DFT results

| Compound | Symmetry | Case | Theory | Remark | Result | observed |
|---|---|---|---|---|---|---|
| beta-FeSO4 | - | - | r2SCAN+U+rVV10 | - | density ρ 3.59 g/cm3 | FeSO4 (orthorhombic): density 3.65 g/cm³ (298 K) |
| Rb2NiMn2O6 | C2/m | - | DFT-r2SCAN | the magnetic order is undecided | maximum local magnetic moment 2.59 Bohr magnetons; net magnetization 0.32 T; energy by which FM order is favored over the best competing order -36.5 meV per magnetic atom | - |
| triclinic DyZnGa2Ge3 | P1 | - | DFT-r2SCAN | - | ΔEf -0.23 eV/atom | - |
| hexagonal MnRuSi | P-62m | - | DFT-r2SCAN | - | density ρ 7.58 g/cm3; energy relative to the most stable decomposition products -34 meV atom⁻¹; cohesive energy 5.29 eV/atom; density of states at the Fermi level 0.27 per eV per atom | - |
| rhombohedral TlBr | R-3 | - | r2SCAN+rVV10 | - | density ρ 6.87 g/cm3; energy relative to the most stable decomposition products 42 meV atom⁻¹; cohesive energy 2.83 eV/atom | TlBr (Pm-3m): cohesive energy 2.4 eV per atom; TlBr (cubic, Pm-3m): density 7.557 g/cm³ (290.3 K) |
| monoclinic NaBePO4 | Cm | - | DFT-HSE06 | - | net spin moment 0.00 μB per atom | - |
| cubic Sr3GeO5 | P-43m | - | DFT-HSE06 | - | ΔEf -2.56 eV/atom | - |
| NH4Cl | P-43m | - | r2SCAN+rVV10 | - | ΔEf -0.71 eV/atom | NH4Cl (cubic, Pm-3m): formation enthalpy -315.4 kJ/mol, or -0.5448 eV/atom (293 K) |
| tetragonal Eu5Nb4VO20 | I41/a | - | DFT-r2SCAN | the magnetic order is undecided | net spin moment 1.00 μB per atom | - |
| rhombohedral Sr2AsBr | R-3m | - | r2SCAN+rVV10 | - | density ρ 4.21 g/cm3; energy relative to the most stable decomposition products -37 meV atom⁻¹; cohesive energy 3.96 eV/atom | - |
| AlPO4-34 | R-3 | - | DFT-r2SCAN | - | clamped-ion dielectric permittivity ε(∞) 1.69 | AlPO4 (P3221): electronic permittivity 2.35 (along c, optical value quoted from Weber's handbook) |
| cubic Fe3GeH | Pm-3m | - | DFT-r2SCAN | - | ΔEf 0.00 eV/atom | - |
| monoclinic Sc2Co3Si5 | C2/c | - | DFT-r2SCAN | the magnetic order is undecided | net spin moment 0.00 μB per atom | - |
| orthorhombic Li4Mn2P3 | C222 | - | DFT-r2SCAN | - | ΔEf -0.73 eV/atom | - |
| monoclinic NiFe2OF6 | Cc | - | r2SCAN+U | - | ΔEf -2.26 eV/atom | - |
| tetragonal LiTlO2 | I41/amd | compare: structure | RPBE against the same structure | - | ΔE (RPBE) relative to the lower-lying structure in the trial report 51 meV atom⁻¹ | - |
| tetragonal YOI | P4/nmm | - | DFT-PBE | - | ΔEf -2.73 eV/atom | - |
| cubic AcCu3Tc4O12 | Im-3 | - | PBEsol, at 300 K with vibrations | - | finite-temperature volume V at room temperature (DFT-PBEsol, vibrations included) 10.72 Å³ per atom | - |
| VBO4 | I41/amd | - | DFT-r2SCAN | - | rigidity modulus 180 GPa; elastic modulus 445 GPa | - |
| orthorhombic Cs2AgSb | Cmcm | - | HSEsol | - | cell volume per atom 42.4 Å³ per atom | - |
| Rb3Ag2Cu2O8 | P-1 | - | DFT-r2SCAN | - | ΔEf -0.78 eV/atom | - |
| trigonal KBaBiCl6 | P-31c | - | DFT-HSE06 | - | calculated E_gap 5.14 eV | - |
| tetragonal LaB4C2 | I4/mmm | - | DFT-r2SCAN | - | density ρ 5.52 g/cm3; energy relative to the most stable decomposition products 314 meV atom⁻¹; cohesive energy 6.46 eV/atom; density of states at the Fermi level 0.12 per eV per atom | - |
| hexagonal KCaLaH6 | P-6 | - | DFT-HSE06 | - | calculated E_gap 4.09 eV | - |